Calculated properties

| Crystal | Symmetry | Functional | Remark | Highest Γ-point phonon frequency [cm⁻¹] | lab value |
|---|---|---|---|---|---|
| Ba4HfO6 | R-3c | r2SCAN | without LO-TO splitting | 583 | - |
| CuAu-ordered In0.5Ga0.5P | P-4m2 | r2SCAN | without LO-TO splitting | 345 | In0.5Ga0.5P (alloy, F-43m): highest zone-centre phonon = 372 cm⁻¹ (infrared transmission) |
| CaH2F4 | Fddd | r2SCAN | without LO-TO splitting | 1486 | - |
| MgCr2Te4 | Fd-3m | r2SCAN+rVV10 | without LO-TO splitting | 263 | - |
| gamma-MnO2 | C2/m | r2SCAN+U | without LO-TO splitting | 806 | MnO2 (lambda, delithiated spinel, Fd-3m): highest zone-centre phonon = 640 cm⁻¹ (powder, ex situ Raman mapping) |
| MoW2Te6 | P3m1 | r2SCAN+rVV10 | without LO-TO splitting | 293 | - |
| ErLiGe | P-62m | r2SCAN | without LO-TO splitting | 405 | - |
| TiSc4N4 | I4/m | r2SCAN | without LO-TO splitting | 600 | - |
| Sm2CoMnO6 | P21/c | r2SCAN+U | without LO-TO splitting | 625 | - |
| TlPO4 | Cmcm | r2SCAN | without LO-TO splitting | 1090 | - |
| CdThMo3O12 | P63/m | r2SCAN | without LO-TO splitting | 983 | - |
| BaGe2O5 | Cmce | r2SCAN | without LO-TO splitting | 890 | - |
| Co2CaF6 | P-31m | r2SCAN+U | without LO-TO splitting | 463 | - |
| EuCoOS | P63mc | r2SCAN | without LO-TO splitting | 525 | - |
| P2S3 | Pmn21 | r2SCAN+rVV10 | without LO-TO splitting | 510 | - |
| RuTe2O6 | P2_1/c | r2SCAN | without LO-TO splitting | 744 | - |
| FeAu3O6 | C2/m | r2SCAN+U | without LO-TO splitting | 728 | - |
| KAs4O6(N3) | P6/mmm | r2SCAN | without LO-TO splitting | 2118 | - |
| PdS2 | C2/m | r2SCAN+rVV10 | without LO-TO splitting | 448 | PdS2 (Pbca): highest zone-centre phonon = 482 cm⁻¹ (film, 10 nm, polarized Raman) |
| MgRuSbO6 | P42nm | r2SCAN | without LO-TO splitting | 791 | - |
| Na2CdPO4F | Pnma | r2SCAN | without LO-TO splitting | 1124 | - |
| antifluorite K2S | - | r2SCAN+rVV10 | without LO-TO splitting | 176 | - |
| GaAgTe2 | P-4m2 | r2SCAN+rVV10 | without LO-TO splitting | 224 | - |
| NiGeF6 | P-31c | r2SCAN+U | without LO-TO splitting | 688 | - |